Computed values

formula  symmetry  system  functional  lattice parameter along the a axis [Å]  c-axis length [Å]  volumetric mass density [g cm⁻³]  mean NN distance [Å]  shortest B nearest-neighbour distance [Å]  distance from B to its farthest first-shell neighbor [Å]  measured
Ti₆BSi₂  P6̄2m  ε_biax = -0.8% in the (0001) plane  PBEsol  6.673  3.301  4.620  2.472  2.294  2.294  unstrained Ti6BSi2 (P-62m): a = 6.803, c = 3.337 Å (polycrystal, 295 K, X-ray diffraction)